At the HSE level, PbLi₂GeS₄ [I4̄2m, tetragonal] shows a calculated band gap Eg of 3.05 eV. Measurements on PbLi2GeS4 (I-42m) find an optical gap of 2.41 eV (reported as an indirect gap, at an unstated temperature).